Calculated properties

Experiment gives ZnS (P63mc) a volume of 19.81 Å³/atom (diffraction). Calculations on NaCl-type ZnS with PBE yield a volume of 16.9 Å³/atom.

Experiment gives unstrained NiZn (Pm-3m) a volume of 12.30 Å³/atom (diffraction). Calculations on β-NiZn (Pm$\bar{3}$m, No. 221) (-2.4% axial strain in the [001] direction) with r2SCAN yield a volume of 11.6 Å³/atom.

With PBE, we obtain for AlB2-type TaB$_{2}$ (P6/mmm, No. 191) (under +3.38% shear between [11$\bar{2}$0] and [1$\bar{1}$00]) (remark: without LO-TO splitting) a highest zone-center phonon frequency of 831 cm-1.

In the lab, unstrained Ge (4-layer polytype, P63/mmc) shows a highest zone-centre phonon of 299 cm⁻¹ (powder, Raman). With LDA, we obtain for hexagonal-diamond Ge (+1.2% (0001) biaxial strain) (remark: without LO-TO splitting) a highest zone-center phonon frequency of 284 cm-1.

Calculations on C54 TiSi$_{2}$ (biaxially strained by +1.5% in the (001) plane, cell otherwise fixed) with PBE yield a mean distance to the nearest neighbour of 2.556 Å, a shortest distance from Si to its first shell of neighbours of 2.548 Å and a longest distance from Si to its first shell of neighbours of 2.844 Å.

Calculations on HfZrO4 (P-4m2) (+3.6% shear strain between [001] and [110]) with PBEsol yield a calculated smallest direct gap of 4.331 eV.

With r2SCAN, we obtain for RhCoAl$_{2}$ (P4/mmm, No. 123) a volume of 12.3 Å³/atom.

Calculations on Ag5CuSn2 (Pm) (+2% uniaxial strain along [010], other dimensions held) with PBEsol yield a density of states within about 0.4 eV of the Fermi level of 0.272 states/eV per atom, an energy relative to the unstrained cell of 3.246 meV/atom and a uniaxial stress, positive in tension of 2.745 GPa.

Calculations on KCu$_{4}$Se$_{3}$ (P4/mmm, No. 123) (+1.2% axial strain in the [100] direction) with r2SCAN yield a density of states within about 0.2 eV of the Fermi level of 0.421 states/eV per atom, an energy relative to the unstrained cell of 0.400 meV/atom and a uniaxial stress, positive in tension of 0.637 GPa.

Calculations on GaGe$_{2}$InTe$_{5}$ (P3m1, No. 156) with LDA yield a volume of 26.9 Å³/atom.

In the lab, unstrained TiB (Pnma) shows a band gap of 0 eV (a metal, no gap). Calculations on FeB-type TiB (-1.6% (001) biaxial strain) with PBEsol yield a calculated band gap of 0.00 eV.

With LDA, we obtain for Al2SeS (P-6m2) (+1.5% biaxial strain in the (0001) plane) a mean electron effective mass of 0.66 m_e.